Computed values

r2SCAN+rVV10 run on eta-MgZn2 finished: rigidity modulus = 44 GPa, Young's modulus = 112 GPa [experiment: shear modulus = 32.6 GPa (single crystal, Hill average of measured single-crystal elastic constants), Young's modulus = 68.65 GPa (hexagonal Laves, polycrystal)]